Calculated properties

We ran LDA on ordered Ge0.5Si0.5C (P-4m2) and found that its mean atomic volume is 11 Å³/atom.
Experiment gives CaS (Fm-3m) a volume of 23.03 Å³/atom (diffraction). When NaCl-type calcium sulphide is calculated with PBE, the mean atomic volume is 23 Å³/atom.
Measurements on KYS2 (R-3m) find a volume of 25.54 Å³/atom (293 K, diffraction). We ran PBEsol on KYS2 (R-3m) and found that its mean atomic volume is 25 Å³/atom.
When ScGaAlN3 (P3m1) is calculated with r2SCAN+rVV10, the mean atomic volume is 10 Å³/atom.
In the lab, CeO2 (Fm-3m) at ambient pressure shows a volume of 13.20 Å³/atom (diffraction). We ran PBEsol on cubic cerium dioxide (at 4 GPa) and found that its mean atomic volume is 13 Å³/atom.
When ordered Cd0.5Zn0.5Se (P-4m2) is calculated with MS2, the mean atomic volume is 26 Å³/atom.
When RuMo (R-3m) is calculated with PBE, the mean atomic volume is 15 Å³/atom.
When Hf4CN2 (I4/mmm) is calculated with PET-MAD-S 1.6 (machine-learned potential), the mean atomic volume is 14 Å³/atom.
Measurements on unstrained AlN (P63mc) find a volume of 10.43 Å³/atom (diffraction). When wurtzite aluminum nitride (+1.2% biaxial strain in the (0001) plane) is calculated with MEAM (force field), the mean atomic volume is 11 Å³/atom.
We ran PW91 on AlBNP (P3m1) (+0.8% biaxial strain in the (0001) plane) and found that its mean atomic volume is 12 Å³/atom.
In experiments on RbF (Fm-3m), the volume is 22.43 Å³/atom (diffraction). We ran PBE on rock-salt RbF (Fm-3m) and found that its mean atomic volume is 24 Å³/atom.
In the lab, Ti (P63/mmc) shows a volume of 17.66 Å³/atom (diffraction). When α-Ti (P63/mmc) is calculated with PET-OMAD-S (machine-learned potential), the mean atomic volume is 17 Å³/atom.
We ran PET-OMAD-S (machine-learned potential) on GaAl2PAs2 (P3m1) and found that its mean atomic volume is 22 Å³/atom.
When Ni2ZrSi2 (I4/mmm) is measured, the volume is 13.61 Å³/atom (diffraction). We ran PET-OMAD-S (machine-learned potential) on Ni2ZrSi2 (I4/mmm) and found that its mean atomic volume is 13 Å³/atom.
When Li3Ca (Pm-3m) is calculated with PBE, the mean atomic volume is 27 Å³/atom.
We ran PET-MAD-S 1.6 (machine-learned potential) on GaBP2 (P3m1) (at 3 GPa) and found that its mean atomic volume is 15 Å³/atom.
Experiment gives MgSiO3 (R-3) a volume of 8.75 Å³/atom (diffraction). When akimotoite (magnesium metasilicate) is calculated with rigid-ion Morse (force field), the mean atomic volume is 9 Å³/atom.
Measurements on unstrained AuIn2 (Fm-3m) find a volume of 22.91 Å³/atom (diffraction). When blue gold (AuIn2) (-0.5% uniaxial strain along [001]) is calculated with PBEsol, the mean atomic volume is 23 Å³/atom.
Measurements on unstrained Sn (Fd-3m) find a volume of 34.19 Å³/atom (diffraction). We ran GFN1-xTB (tight binding) on alpha-tin (Fd-3m) (+0.75% biaxial strain in the (110) plane) and found that its mean atomic volume is 35 Å³/atom.
When GeC (R-3m) is calculated with optB86b-vdW, the mean atomic volume is 13 Å³/atom.
When ordered K0.5Na0.5H (P4/mmm) is calculated with r²SCAN, the mean atomic volume is 18 Å³/atom.
In the lab, IrO2 (P42/mnm) shows a volume of 10.68 Å³/atom (diffraction). When rutile iridium dioxide is calculated with r²SCAN, the mean atomic volume is 11 Å³/atom.
As measured, YIn3 (Pm-3m) has a volume of 24.33 Å³/atom (diffraction). We ran LDA on L12 YIn3 and found that its mean atomic volume is 23 Å³/atom.
When unstrained LiTiS2 (P-3m1) is measured, the volume is 16.03 Å³/atom (diffraction). When 1T-LiTiS2 (P-3m1) (+1.6% biaxial strain in the (11-20) plane) is calculated with r²SCAN, the mean atomic volume is 16 Å³/atom.
Experimentally, Cs2SeCl6 (Fm-3m) has a volume of 30.00 Å³/atom (diffraction). We ran r2SCAN+rVV10 on cesium hexachloroselenate (Fm-3m) and found that its mean atomic volume is 29 Å³/atom.
Experimentally, unstrained CdTe (F-43m) has a volume of 34.01 Å³/atom (diffraction). We ran PBEsol on zinc-blende cadmium telluride (F-43m) (+1% biaxial strain in the (001) plane) and found that its mean atomic volume is 34 Å³/atom.
We ran PBEsol on HfTi2NbN4 (P-6m2) and found that its mean atomic volume is 10 Å³/atom.
We ran r²SCAN on HfNiGe (F-43m) (-1.2% biaxial strain in the (001) plane) and found that its mean atomic volume is 16 Å³/atom.
Experimentally, unstrained HfPtSi (Pnma) has a volume of 15.91 Å³/atom (diffraction). When HfPtSi (F-43m) (+1.2% biaxial strain in the (001) plane) is calculated with vdW-DF-C09, the mean atomic volume is 19 Å³/atom.
When Cs2NaInF6 (Fm-3m) is measured, the volume is 17.65 Å³/atom (diffraction). We ran PBE on Cs2NaInF6 (Fm-3m) and found that its mean atomic volume is 19 Å³/atom.
We ran RPBE on ordered Ga0.5Al0.5N (P3m1) and found that its mean atomic volume is 11 Å³/atom.
In experiments on unstrained LaS (Fm-3m), the volume is 25.08 Å³/atom (diffraction). We ran PBE+D3(BJ) on rock-salt LaS (Fm-3m) (+1% biaxial strain in the (001) plane) and found that its mean atomic volume is 25 Å³/atom.